r2SCAN+U+rVV10 run on KScCrCl6 (C2/c, monoclinic) finished: volume = 27.2 Å³/atom
r2SCAN run on Pd3Pt3Sn2 (Pmmm, orthorhombic) finished: volume = 16.1 Å³/atom
r2SCAN+U run on Ca(VO)2(PO4)2·4H2O (P1, triclinic) finished: volume = 9.4 Å³/atom [experimental value: volume = 9.39 Å³/atom (diffraction)]
r2SCAN+U run on SmBiNi2O6 (R3, rhombohedral) finished: volume = 12.1 Å³/atom
r2SCAN run on Mg3RhCu (Cmcm, orthorhombic) finished: volume = 16.2 Å³/atom
r2SCAN+U run on KCr(CO3)2 (R-3, rhombohedral) finished: volume = 12.0 Å³/atom
r2SCAN run on ZnGa8 (I4/mmm, tetragonal) finished: volume = 17.9 Å³/atom
r2SCAN run on RhPt6Au (C2/m, monoclinic) finished: volume = 15.4 Å³/atom